First-principles data

* beta-InSe (P63/mmc), at 1.5 GPa: PBE+D4 (remark: without LO-TO splitting) ω$_{max}$(Γ) 235 cm-1 [measured: InSe (P63/mmc) at ambient pressure: highest zone-centre phonon = 227 cm⁻¹ (micro-Raman at room temperature)]
* fresnoite-type K$_{2}$V$_{3}$O$_{8}$: PBE+U mean atomic volume 17.2 Å³ per atom